First-principles data

Compound	Space group	Method	Result	lab value
YB3O6	Ibam	HSE06 hybrid DFT	calculated bandgap energy 6.93 eV	-
HfNiPd	Amm2	r2SCAN meta-GGA	nearest-neighbour Hf–Pd distance 2.64 Å; nearest-neighbour Hf–Ni distance 2.68 Å	-
Cs3UNp2Se6	C2/m	r2SCAN+rVV10	average QTAIM charge of Cs 0.77 e; average QTAIM charge of U 1.86 e; average QTAIM charge of Np 1.79 e; average QTAIM charge of Se -1.29 e	-
LaIn3Te4	R-3m	r2SCAN+rVV10	ε_2^inter(3 eV) 23; ε_2^inter(5 eV) 6.8	-
In2Cr2TiS6	C2/m	r2SCAN meta-GGA	Ti 3d-band center vs. VBM (occupied states) -3.69 eV; per-atom electron population of the occupied S(3p) states 4.7; S 3p-band center vs. VBM (occupied states) -3.68 eV	-
CuSH	P21	r2SCAN+rVV10	calculated smallest direct gap 1.83 eV	-
CaIn2S4	Cmcm	r2SCAN meta-GGA	average QTAIM charge of Ca 1.55 e; average QTAIM charge of In 1.45 e; average QTAIM charge of S -1.11 e	-
Na2TlAsCl6	R3	r2SCAN+rVV10	in-plane electron effective mass m*_ab 2.1 mₑ; electron mass parallel to the c-axis 1.8 mₑ	-
AuAsF6	F-43m	r2SCAN meta-GGA	DOS effective mass m_d* of the conduction band 0.57 mₑ; effective density of states in the conduction band at 300 K 1.1e+19 per cm³; energy separation between the two lowest conduction bands 2.96 eV; effective hole mass 4.8 mₑ; effective hole mass for density of states calculations 19 mₑ; effective density of states for holes at T = 300 K 2.1e+21 per cm³	-
NaRe2O2F6	C2/m	r2SCAN meta-GGA	plasma frequency 4.18 eV; rms band velocity at the Fermi level 6.79 ×10⁵ m/s; product of electrical resistivity ρ and carrier mean free path λ 19.7 ×10⁻¹⁶ Ω m²; lowest plasma frequency ω_p 0.03 eV; maximum plasma energy ħω_p 7.24 eV; ρλ along the most favorable axis 6.57 ×10⁻¹⁶ Ω m²	-
BaNiHfS3	Cmcm	r2SCAN meta-GGA	C11 167 GPa; C12 49.2 GPa; C13 28.8 GPa; C22 119 GPa; C23 49.2 GPa; C33 191 GPa	-
Li2CuRhO4	P2/m	r2SCAN meta-GGA	spin polarization P at the Fermi energy 100 %	-
Pt	-	r2SCAN meta-GGA	average volume per atom 15.3 Å³/atom	volume = 15.09 Å³/atom (diffraction)
PuPd	Pnma	r2SCAN meta-GGA	N(E_F) including spin-orbit coupling 1.31 per eV per atom	-
Gd2SiO5	C2/c	r2SCAN meta-GGA	C46 11.7 GPa	-
Pt2InTe3	P-3m1	r2SCAN+rVV10	occupied Te 5s band center relative to the Fermi level -12.15 eV; per-atom electron population of the occupied Te(5p) states 4.1; occupied Te 5p band center relative to the Fermi level -4.01 eV	-